Computed values

Within DFT (PBEsol), ZnSnSSe (space group R3m, No. 160) (remark: without LO-TO splitting) is found to have a top zone-centre optical mode of 318 cm-1.
Within rigid-ion Morse (force field), SnGe2SiO8 (space group C2/m) (remark: without LO-TO splitting) is found to have a top zone-centre optical mode of 961 cm-1.
ScBaO<sub>2</sub>I (space group Cmcm, No. 63) was studied in DFT (PBEsol) (remark: without LO-TO splitting), where its top zone-centre optical mode equals 624 cm-1.
Within DFT (PBEsol), wurtzite GaN (space group P6<sub>3</sub>mc, No. 186) (under biaxial strain of +2.4% in the (11-20) plane) (remark: without LO-TO splitting) is found to have a top zone-centre optical mode of 641 cm-1. Experimentally, unstrained GaN (P63mc) has a highest zone-centre phonon of 692 cm⁻¹ (300 K, inelastic x-ray scattering).
PdIr<sub>2</sub> (space group I4/mmm, No. 139) was studied in PET-OMat-S (machine-learned potential) (remark: without LO-TO splitting), where its top zone-centre optical mode equals 189 cm-1.
Within DFT (PBE), AlLaO<sub>3</sub> (space group I4/mcm, No. 140) (under biaxial strain of +3% in the (001) plane) (remark: without LO-TO splitting) is found to have a top zone-centre optical mode of 712 cm-1.
SrGdCuO4 (space group I4mm) was studied in MACE-MPA-0 (machine-learned potential) (remark: without LO-TO splitting), where its top zone-centre optical mode equals 620 cm-1.
AgCuAl2Se4 (space group I-4) was studied in MACE-MPA-0+D3(BJ) (machine-learned potential) (remark: without LO-TO splitting), where its top zone-centre optical mode equals 359 cm-1.
InAlSb2 (space group P-4m2) (+1% uniaxial strain along [100], other dimensions held) was studied in PET-MAD-S 1.6 (machine-learned potential) (remark: without LO-TO splitting), where its top zone-centre optical mode equals 305 cm-1.
Within PET-OMAD-S (machine-learned potential), YAl2 (space group Fd-3m) (on the lattice of LuAl2) (remark: without LO-TO splitting) is found to have a top zone-centre optical mode of 420 cm-1.
2H-WTe<sub>2</sub> was studied in rVV10 (remark: without LO-TO splitting), where its top zone-centre optical mode equals 231 cm-1.
Within MACE-MPA-0 (machine-learned potential), Mn<sub>9</sub>PtFe<sub>2</sub> (space group P4/mmm, No. 123) (remark: without LO-TO splitting) is found to have a top zone-centre optical mode of 221 cm-1.
A 2D slab of In<sub>2</sub>SeS (uniaxially strained in-plane by +4%, normal to a shortest lattice vector, remaining dimensions unchanged) was studied in DFT (PBEsol) (remark: without LO-TO splitting), where its top zone-centre optical mode equals 278 cm-1.
Within DFT (PBEsol), TaLaSr<sub>2</sub>O<sub>6</sub> (space group Pmm2, No. 25) (remark: without LO-TO splitting) is found to have a top zone-centre optical mode of 784 cm-1.
Within DFT (PBEsol), Co<sub>4</sub>N (space group Pm-3m, No. 221) (remark: without LO-TO splitting) is found to have a top zone-centre optical mode of 648 cm-1.
Within SevenNet-l3i5 (machine-learned potential), LiZrSiAs (space group P4/nmm, No. 129) (remark: without LO-TO splitting) is found to have a top zone-centre optical mode of 400 cm-1.
TiO<sub>2</sub>(B) (space group C2/m, No. 12) (under 2 GPa) was studied in Buckingham (force field) (remark: without LO-TO splitting), where its top zone-centre optical mode equals 939 cm-1. In experiments on TiO2 (C2/m), the highest zone-centre phonon is 857 cm⁻¹ (nanostructure, Raman spectroscopy).
PtRu<sub>2</sub>Nb (space group Fm-3m, No. 225) was studied in PET-MAD-S 1.6 (machine-learned potential) (remark: without LO-TO splitting), where its top zone-centre optical mode equals 157 cm-1.
Within DFT (PBEsol), CsCl (space group Fm-3m, No. 225) (at the lattice parameters of RbCl) (remark: without LO-TO splitting) is found to have a top zone-centre optical mode of 141 cm-1. When CsCl (Pm-3m) is measured, the highest zone-centre phonon is 101 cm⁻¹ (film, far-infrared transmission).
Within MACE-MPA-0 (machine-learned potential), Ga6NP2As3 (space group P3m1) (remark: without LO-TO splitting) is found to have a top zone-centre optical mode of 528 cm-1.
MoWS<sub>2</sub>Se<sub>2</sub> (space group Pm, No. 6) (-4.5% biaxial (001) strain at constant perpendicular cell length) was studied in SevenNet-l3i5+D3(BJ) (machine-learned potential) (remark: without LO-TO splitting), where its top zone-centre optical mode equals 416 cm-1.
A 2D slab of Mg<sub>2</sub>H<sub>2</sub>O<sub>3</sub> (strained +3% along both in-plane axes) was studied in PET-OMat-S+D3(BJ) (machine-learned potential) (remark: without LO-TO splitting), where its top zone-centre optical mode equals 3824 cm-1.
Within GFN1-xTB (tight binding), AlGaP<sub>2</sub> (space group P3m1, No. 156) (under 4 GPa) (remark: without LO-TO splitting) is found to have a top zone-centre optical mode of 428 cm-1.
Within PBE+D3(BJ), TiAsCl (space group P3m1, No. 156) (under biaxial strain of -0.5% in the (0001) plane) (remark: without LO-TO splitting) is found to have a top zone-centre optical mode of 321 cm-1.
Within DFT (PBEsol), AlInPAs (space group P3m1, No. 156) (remark: without LO-TO splitting) is found to have a top zone-centre optical mode of 407 cm-1.
NbGaPb<sub>2</sub>O<sub>6</sub> (space group Amm2, No. 38) was studied in MACE-MPA-0 (machine-learned potential) (remark: without LO-TO splitting), where its top zone-centre optical mode equals 658 cm-1.
SiO2 (space group P3121) (+3.6% biaxial strain in the (0001) plane, other dimensions held) was studied in DFT (PBEsol) (remark: without LO-TO splitting), where its top zone-centre optical mode equals 1148 cm-1. When unstrained SiO2 (P3221) is measured, the highest zone-centre phonon is 1157 cm⁻¹ (1.5 K, infrared reflectivity fit).
Within MACE-MPA-0 (machine-learned potential), IrCuAl (space group Fmmm) (remark: without LO-TO splitting) is found to have a top zone-centre optical mode of 366 cm-1.
Within r2SCAN+rVV10, hexagonal graphite (C) (under biaxial strain of +1% in the (0001) plane) (remark: without LO-TO splitting) is found to have a top zone-centre optical mode of 1546 cm-1. As measured, unstrained C (graphite, P63/mmc) has a highest zone-centre phonon of 1588 cm⁻¹ (E2u intralayer mode, IR active, infrared reflectance).
EuLi<sub>2</sub> (space group Fd-3m, No. 227) was studied in PET-OMat-S (machine-learned potential) (remark: without LO-TO splitting), where its top zone-centre optical mode equals 304 cm-1.
CsCl-type CoSi was studied in DFT (PBEsol) (remark: without LO-TO splitting), where its top zone-centre optical mode equals 283 cm-1. Measurements on CoSi (P213) find a highest zone-centre phonon of 420 cm⁻¹ (single crystal, infrared reflectivity).
Within DFT (PBEsol), Li<sub>3</sub>N (space group P6/mmm, No. 191) (under biaxial strain of +3% in the (10-10) plane) (remark: without LO-TO splitting) is found to have a top zone-centre optical mode of 618 cm-1.